{"compound": "CsCuO(100) surface", "space_group": "Cmcm, orthorhombic", "system": "d_slab = 11.8 Å", "method": "rev-vdW-DF2", "EA [eV]": 1.91}
{"compound": "BaPbSn₂F₈", "system": "neutral F-site vacancy (site 3 of 4) in a sheet, supercell of 24 atoms", "method": "PBE", "calculated largest energy gap near the Fermi level [eV]": 2.465, "calculated HOMO-LUMO energy gap ΔE_HL [eV]": 0.220}
{"compound": "ilmenite-type LiTaO₃(112̄0) surface", "system": "d_slab = 7.9 Å", "method": "PBE", "surface energy per unit area [J/m^2]": 0.90}
{"compound": "rutile SnO₂(100) surface", "system": "d_slab = 12.0 Å", "method": "HSE06@PBE", "ionization potential (IP) [eV]": 9.37, "experiment": "SnO2 (rutile, P42/mnm): ionisation energy 8.5 eV"}
{"compound": "ordered ZnS₀.₅Se₀.₅", "space_group": "P6₃mc, hexagonal", "system": "Al substitutional on Zn (next to 1 S and 3 Se), 1 of 16 replaced", "method": "PBE", "substitution energy [eV]": 0.92}
{"compound": "Ga₂AlN₃(112̄0) surface", "space_group": "P3m1, trigonal", "system": "d_slab = 9.5 Å", "method": "optB86b-vdW", "EA [eV]": 4.04}
{"compound": "CdMnTi₂O₆", "space_group": "Pc, monoclinic", "method": "PBEsol", "remark": "not the ground state", "cell length a [Å]": 5.192, "b [Å]": 5.354, "unit cell dimension c [Å]": 9.184}
{"compound": "YCu", "space_group": "Pm-3m", "system": "neutral Y vacancy, 32-atom cell", "method": "r2SCAN", "average DOS within approximately ±0.4 eV of the Fermi level [states/eV per atom]": 0.660}
{"compound": "CuPt-ordered In₀.₅Ga₀.₅P(112̄0) surface", "system": "d_slab = 8.0 Å", "method": "HSE06@PBE", "ionization potential (IP) [eV]": 5.70}
{"compound": "CuAl₅S₈ thiospinel", "system": "neutral S-site vacancy (next to 3 Al and 1 Cu), supercell of 28 atoms", "method": "HSEsol", "calculated largest energy gap near the Fermi level [eV]": 1.412, "calculated HOMO-LUMO energy gap ΔE_HL [eV]": 1.412}
{"compound": "CaCoNiAs₂", "space_group": "I4̄m2, tetragonal", "method": "WC", "remark": "doubtful: it includes the strain energy of another functional's geometry", "formation energy from the elements [eV/atom]": -0.62}
{"compound": "TiNi₂AuZn₂(110) surface", "space_group": "P4mm, tetragonal", "system": "d_slab = 4.2 Å", "method": "PET-OMat-S (machine-learned potential)", "surface energy per unit area [J/m^2]": 1.33}
{"compound": "fluorite-type PtSn2", "space_group": "Fm-3m", "system": "neutral Sn-on-Pt antisite, 24-atom cell, Sn-rich", "method": "PBEsol", "remark": "doubtful: it includes the strain energy of another functional's geometry", "formation energy E_f [eV]": 0.77}
{"compound": "K₅Te₃", "space_group": "I4/m, tetragonal", "system": "neutral Li interstitial, 32-site supercell, μ_K at the K-rich limit", "method": "PBE", "remark": "doubtful", "formation energy E_f [eV]": -1.05}
{"compound": "W₂MoTe₄Se₂", "system": "2D sheet", "method": "WC", "harmonic mean of the directional hole effective masses [m_e]": 0.489}
{"compound": "Ge4TeSe3", "system": "sheet", "method": "WC", "remark": "doubtful: it includes the strain energy of another functional's geometry", "mixing energy relative to isostructural GeSe and GeTe sheets [meV/atom]": 12.19}
{"compound": "HfNbC₂(110) surface", "space_group": "P4/mmm, tetragonal", "system": "d_slab = 4.6 Å", "method": "LDA", "remark": "doubtful: it includes the strain energy of another functional's geometry", "surface energy per unit area [J/m^2]": 2.15}
{"compound": "Al₂NP", "space_group": "P3m1, trigonal", "system": "Ga substitutional on Al (3-fold site), biaxially strained by -0.5% in the ordered crystal's own (0001) plane, 1 out of 18", "method": "HSE06+D3(BJ)", "calculated HOMO-LUMO energy gap ΔE_HL [eV]": 0.000}
{"compound": "Bi2O2Se", "space_group": "I4/mmm", "system": "(101) surface, 11.1 Å film", "method": "PBEsol", "calculated bandgap [eV]": 1.30}
{"compound": "ordered Pt₂Ge₀.₅Si₀.₅(010) surface", "space_group": "C2/m, monoclinic", "system": "d_slab = 8.0 Å", "method": "PBEsol", "remark": "doubtful: it includes the strain energy of another functional's geometry", "surface energy per unit area [J/m^2]": 1.83}
{"compound": "NaLaTi₂O₆", "space_group": "I4̄2m, tetragonal", "system": "Ca substitutional on Na, 1 of 4 replaced", "method": "PBE0", "calculated HOMO-LUMO energy gap ΔE_HL [eV]": 0.000}
{"compound": "beta-Li₅AlO₄(010) surface", "system": "d_slab = 9.6 Å", "method": "PBEsol", "surface energy per unit area [J/m^2]": 1.03}
{"compound": "orthorhombic CsPbBr₃", "method": "PBE+D3", "calculated bandgap [eV]": 2.80}
{"compound": "Ni₂NH", "space_group": "P4̄m2, tetragonal", "system": "neutral N-site vacancy, 32-atom cell, chemical potentials of the pure elements", "method": "PBEsol", "formation energy E_f [eV]": 0.70}